First-principles data

IrRhCo2 (I-4m2, tetragonal), (100) surface, film 5.4 angstroms in thickness | HSEsol | work function: 4.70 eV
Pt2NiCu4 (C2/m, monoclinic) | r2SCAN | cell volume per atom: 12.7 Å^3/atom
Mg2Pd5P2 (P4/mmm, tetragonal), point defect Au_Pd (14-fold site), substitution level 1/20 | r2SCAN+SOC | mean density of states in a window of roughly ±0.4 eV centred on EF: 0.217 states/eV per atom
Ag3AsS4 (I-42m, tetragonal), (100) surface, film 11.3 angstroms in thickness | PBEsol | IP: 5.89 eV
TiRuP (P-62m, hexagonal) | LDA | computed band-gap energy: 0.00 eV [measured: band gap = 0 eV (a metal, no gap)]
Mn3N2 (R-3c, rhombohedral), (0001) surface, film 9.1 angstroms in thickness | PBEsol | work function: 5.45 eV
La2PbSnO6 (R3) | DD-RSH-CAM | computed band-gap energy: 4.42 eV
BaPdP (P-6m2, hexagonal) | HSE06 (remark: doubtful) | mean density of states in a window of roughly ±0.4 eV centred on EF: 0.534 states/eV per atom
purple plague (AuAl2), point defect Zn_Al, substitution level 1/16 | LDA (remark: doubtful: it includes the strain energy of another functional's geometry) | substitution energy: 0.70 eV
Sc5Pd4Zn (P4/mmm), (101) surface, 9.6 Å film | r2SCAN | surface formation energy: 1.73 J m⁻²
MgAg3, (0001) film, about 7 Å thick, with Cu for the outermost Ag | HISS | computed band-gap energy: 0.00 eV
HfTa2V3C6 (P4mm, tetragonal), point defect Vac_V× (site 1 of 3), cell size N_atoms = 48 | PBEsol | mean density of states in a window of roughly ±0.4 eV centred on EF: 0.384 states/eV per atom
Ti3W (Cmcm, orthorhombic) | r2SCAN+SOC | cell volume per atom: 16.5 Å^3/atom
In3Ga3S8 (Imm2, orthorhombic), point defect V_In× (6-fold site), 28-atom supercell, elemental reference states | HSE06 (remark: doubtful: it includes the strain energy of another functional's geometry) | E_form: -0.33 eV
MnPdO4 (C2/m, monoclinic) | RS-DDH (remark: not the ground state) | computed maximum gap around the Fermi energy: 2.238 eV | computed energy gap between occupied and unoccupied states: 2.238 eV | largest on-site spin moment: 2.778 μ_B
VNiP (P-62m, hexagonal), point defect O_P (3-fold site), substitution level 1/9 | LDA | mean density of states in a window of roughly ±0.4 eV centred on EF: 0.964 states/eV per atom
Sb3Te2 (R-3m, rhombohedral), (10-11) surface, film 10.9 angstroms in thickness | HSE12 | computed band-gap energy: 0.00 eV
Sc4GeN3 (P63/mmc, hexagonal), point defect Sn_Ge, dopant: Sn, 16.7% | r2SCAN | mean density of states in a window of roughly ±0.4 eV centred on EF: 0.188 states/eV per atom
Pt4Co3NiGa4 (P-1, triclinic) | PBEsol | total magnetic moment per atom: 0.28 μB per atom
Y4RhAl (F-43m, cubic) | r2SCAN+SOC | ΔEf: -0.56 eV per atom
CaAg2TeSe4 (Imma, orthorhombic), (110) surface, film 11.3 angstroms in thickness | r2SCAN+rVV10 | IP: 4.93 eV
Ag2Al3 (R-3m, rhombohedral), (10-11) surface, film 7.6 angstroms in thickness | HSE06 | work function: 4.23 eV
In3TeSeS2 (P-1) | PET-OMat-S (machine-learned potential) | G_Hill: 21.41 GPa | Hill-averaged Young's modulus: 54.02 GPa | frequency of the highest optical mode at Γ in the computed cell: 218.0 cm-1 | energy of mixing ΔE_mix (reference states: In3Se2S2 and In3Te2S2, both in space group C2/m): 4.362 meV per atom | Poisson's ratio from the Hill-averaged bulk and shear moduli: 0.261 | longitudinal sound velocity vl (polycrystalline): 3.445 km/s
InGa2B2P5 (R3m), (11-20) surface, 5.4 Å film | r2SCAN (remark: doubtful: the cells may differ in a second way, such as a distortion that only some of them made, so their differences needn't come from the stated change) | computed minimum direct band gap: 0.338 eV